First-principles data

1. face-centered cubic palladium: GGA-PBEsol mean atomic volume 14.5 Å³ per atom; vs experimental value: volume = 14.75 Å³/atom (diffraction)